First-principles data

## antifluorite Rb2Se(111), 18.4 Å film
PBEsol results
calculated smallest direct gap: 1.963 eV

## monoclinic ordered Ge0.5Si0.5O2(010) in P21/c, #14, 8.7 Å film
r2SCAN results
electron affinity: 5.38 eV

## rutile MoO2(001), 5.4 Å film
r2SCAN results
work function: 4.38 eV
measured: MoO2 (monoclinic distorted rutile, P21/c): work function 5.15 eV (VLEED)

## triclinic C7Ta5Zr2 in P-1, #2, Ta-site vanadium (site 1 of 3), 1 in 10
PBE results
remark: doubtful: it includes the strain energy of another functional's geometry
substitution energy: 0.86 eV

## HfTiO4 in P21/m, (010) surface, 7.3 Å film
PBEsol results
calculated smallest direct gap: 3.525 eV

## rhombohedral B2InO6V in R-3, #148
SevenNet-0 (machine-learned potential) results
volume: 10.1 Å³ per atom

## cubic ordered Ga0.25Al0.75N in P-43m, #215, neutral N vacancy defect (Vac_N), 32-atom cell, from the pure elements
PBEsol results
formation energy: 5.30 eV

## NbSe2, Se-site As (As_Se) in a sheet, under -0.75% of biaxial strain in its plane, 12.5% As
PBEsol results
density of states within about 0.4 eV of the Fermi level: 0.781 states/eV per atom